[GGA-PBE] RbNaHI in #99, under uniaxial strain of -1% in the [001] direction: lowest q = 0 optical phonon frequency ν_opt (minus sign if imaginary) = 33.50 cm-1, average ε_∞ = 2.789, orientationally averaged refractive index in the long-wavelength limit = 1.670, birefringence n_∥ − n_⊥ relative to the optic axis = -0.049
[GGA-PBEsol] Hf3TiC4 in #47, biaxially strained by +2% in the (001) plane, cell otherwise fixed: mean NN distance = 2.277 Å, smallest first-neighbour distance of carbon = 2.255 Å, longest C–neighbour distance in the first coordination sphere = 2.328 Å
[EAM (force field)] Ti3Al5 in #47: mean atomic volume = 17.2 Å3/atom
[rSCAN] CoNi3Al4 in #123, at a pressure of 6 GPa: near-Fermi-level density of states (DOS, window half-width ≈ 0.2 eV) = 0.415 states/eV per atom
[GGA-PBE] Sr6Ru2ZnO12 in C2/m: mean atomic volume = 14.1 Å3/atom
[GGA-PBEsol] Cd4ZnTe5 in Cm, -1% biaxial strain in the (001) plane: a-axis length = 14.82 Å, b-axis length = 4.465 Å, unit-cell parameter c = 11.10 Å, mass density = 5.936 g/cc, mean NN distance = 2.723 Å, smallest first-neighbour distance of zinc = 2.620 Å
[PBE+U] K2Co3PdO6 in #12: mean atomic volume = 16.6 Å3/atom
[PBE+U] NaCu2NiF7 in #15: maximum local spin moment = 1.820 μB
[GGA-PBE] L10 AuCu in #123 (remark: without LO-TO splitting): highest phonon wavenumber at q = 0 (without LO–TO splitting) = 185 cm-1
[GGA-PBEsol] ScPb2NbO6 in #38 (remark: without LO-TO splitting): highest phonon wavenumber at q = 0 (without LO–TO splitting) = 733 cm-1
[GGA-PBE] InAl3P2As2 in #25, biaxial ε_∥ = +3%, (010) plane: harmonic mean of the directional hole effective masses = 0.208 m_e, total energy per atom referenced to zero strain = 18.27 meV per atom, average in-plane stress (σ_xx + σ_yy)/2 (tensile > 0) = 4.038 GPa
[r²SCAN] GeSi3 in #156, under uniaxial strain of +1.6% in the [0001] direction (remark: without LO-TO splitting): highest phonon wavenumber at q = 0 (without LO–TO splitting) = 494 cm-1; vs lab value: Si0.75Ge0.25 (diamond-type random alloy, Fd-3m): highest zone-centre phonon 502 cm⁻¹ (film, 300 K, Raman scattering)
[r²SCAN] W3PtS2Se6 in #156, +2.25% shear, axes [1-100] and [0001]: near-Fermi-level density of states (DOS, window half-width ≈ 0.4 eV) = 0.216 states/eV per atom
[GGA-PBEsol] Pd2Ni2SiGe3 in #6, biaxial ε_∥ = +2%, (001) plane: near-Fermi-level density of states (DOS, window half-width ≈ 0.2 eV) = 0.306 states/eV per atom, total energy per atom referenced to zero strain = 6.294 meV per atom, average in-plane stress (σ_xx + σ_yy)/2 (tensile > 0) = 3.577 GPa
[GGA-PBEsol] InGa2Al3Sb6 in #6: average electron effective mass = 0.04 m_e
[GGA-PBE] InBN2 in R3m: mean atomic volume = 10.8 Å3/atom
[GGA-PBEsol] HfTiN2 in #187: near-Fermi-level density of states (DOS, window half-width ≈ 0.2 eV) = 0.630 states/eV per atom, average v_F = 2.898 10⁵ m/s, spin polarisation near the Fermi level = 13.07 %, maximum local spin moment = 0.399 μB
[revTPSS] PbGe7 in #156: computed band gap = 0.00 eV
[HSE06@PBE] GeSiO4 in #4, biaxial ε_∥ = -0.8%, (001) plane: computed band gap = 6.12 eV
[revPBE] ScGa2AlN4 in #6, +2% [010] uniaxial strain, lateral dimensions fixed: average electron effective mass = 0.26 m_e
[PET-OMat-S (machine-learned potential)] MgZnO2 in Pm, +1% biaxial strain in the (001) plane: total energy per atom referenced to zero strain = 2.023 meV per atom, average in-plane stress (σ_xx + σ_yy)/2 (tensile > 0) = 3.232 GPa
[HSE06@PBE] CdHfAs2O8 in #119: computed band gap = 4.70 eV
[GGA-PBEsol] dhcp Pd in P63/mmc: near-Fermi-level density of states (DOS, window half-width ≈ 0.2 eV) = 2.166 states/eV per atom
[PBE+SOC] Sn3C2Ge in #156 (remark: doubtful: the k-mesh, or the interpolation on it, may be too coarse): near-Fermi-level density of states (DOS, window half-width ≈ 0.2 eV) = 0.240 states/eV per atom